DFT results

[r2SCAN] Nb2Pd [I4/mcm], -0.8% biaxial strain in the (001) plane: minimum optical phonon frequency ω_min at the Γ point (imaginary modes negative) = 77.89 cm^-1
[GW (G0W0@r²SCAN)] Zn₂SeTe [P3m1]: theoretical band gap = 1.76 eV; vs expt.: ZnSe0.5Te0.5 (alloy, F-43m): band gap = 2.3 eV
[PET-OMat-S (machine-learned potential)] GaAgAu₂ [I4/mmm], on the lattice of Pt2AgGa (remark: without LO-TO splitting): highest-frequency Γ mode without LO–TO splitting = 193 cm^-1
[r2SCAN] AlCuCa [I4/mmm]: atomic volume = 21.6 Å3/atom
[PET-MAD-S 1.6 (machine-learned potential)] Au₂Rb₂Cs₂AsP [Pm]: bulk modulus B0 = 20 GPa
[r2SCAN] CsAuF6 [R-3m], -0.5% biaxial strain in the (0001) plane (remark: without LO-TO splitting): highest-frequency Γ mode without LO–TO splitting = 628 cm^-1; vs expt.: unstrained CsAuF6 (R-3): highest zone-centre phonon = 640 cm⁻¹ (powder, infrared absorption)
[r2SCAN] CdAu₂Zr₃ [P4/mmm], on the lattice of Zr3Au2In: c-axis resistivity–mean free path product = 11.33 10⁻¹⁶ Ω m²
[r2SCAN] corundum-type V2O3 [R-3c], -3.6% biaxial strain in the (10-10) plane: mean density of states in a window of roughly ±0.2 eV centred on EF = 0.350 states/eV per atom, spin polarisation of the electronic states near the Fermi level = 99.99 %, max. atomic spin moment ms = 1.623 μ_B, energy difference ΔE with respect to the unstrained lattice = 16.57 meV per atom, mean biaxial stress (tension positive) = -9.828 GPa; vs expt.: unstrained V2O3 (R-3c): ordered moment = 1.2 μB (for V)
[HSE06] GaInMnTe₄ [I4̄] (remark: not the ground state): enthalpy of formation = -0.53 eV atom⁻¹
[HSE03] Al₂GaP₃ [Immm]: atomic volume = 16.3 Å3/atom
[PET-MAD-S 1.6 (machine-learned potential)] BaAuSn [P63/mmc], +1.5% biaxial strain in the (11-20) plane: atomic volume = 32.3 Å3/atom
[GFN1-xTB (tight binding)] In₄NP₂As [Pm]: GH = 20.99 GPa, Hill Young's modulus EH = 56.59 GPa, ν_VRH = 0.348, Vickers hardness predicted by an empirical model = 3.170 GPa, vL (polycrystal) = 4.153 km/s, vt (polycrystal) = 2.005 km/s
[PBE0-1/3] Cd₃Zn₂S₂Te₃ [Imm2]: theoretical band gap = 2.55 eV
[r²SCAN+D3(BJ)] SnZrTe₄ [P3m1]: atomic volume = 32.3 Å3/atom
[BLYP] AlB2-type calcium disilicide [P6/mmm], at 5 GPa: minimum optical phonon frequency ω_min at the Γ point (imaginary modes negative) = -37.11 cm^-1
[PBEsol] In₂C₃N₆ [C2/m], +3% uniaxial strain along [100], other dimensions held: minimum optical phonon frequency ω_min at the Γ point (imaginary modes negative) = -28.18 cm^-1
[mBEEF] Ir₂TaMg [P4/mmm]: mean density of states in a window of roughly ±0.2 eV centred on EF = 0.505 states/eV per atom, ⟨vF⟩ = 6.298 10⁵ m/s
[HSE06] Pb₄GeSn₃ [Cm]: enthalpy of formation = 0.18 eV atom⁻¹
[SevenNet-l3i5+D3(BJ) (machine-learned potential)] ZnScRbBr₃Cl₃ [P1]: GH = 5.79 GPa, Hill Young's modulus EH = 15.58 GPa, highest zone-center phonon frequency of the computed cell = 294.6 cm^-1, enthalpy of mixing ΔH_mix from the P312 end members RbScZnBr₆ and RbScZnCl₆ = -1.193 meV per atom, ν_VRH = 0.346, vL (polycrystal) = 2.739 km/s
[mTASK] InCd₂CuS₄ [I4̄2m]: direction-averaged hole mass mh (harmonic mean) = 0.768 m_0
[HSE06] La6Tl4AlGa [C2/m]: theoretical band gap = 0.00 eV
[HSE06] FeV₂NbTi₂ [C2/m] (remark: without LO-TO splitting): highest-frequency Γ mode without LO–TO splitting = 390 cm^-1
[PBEsol] chalcopyrite magnesium silicon diphosphide [I4̄2d], +2.25% shear strain between [100] and [001] (remark: doubtful): ε(0) = 11.4
[PBEsol] La₃As₂Sb [P3̄m1]: bulk modulus B0 = 66 GPa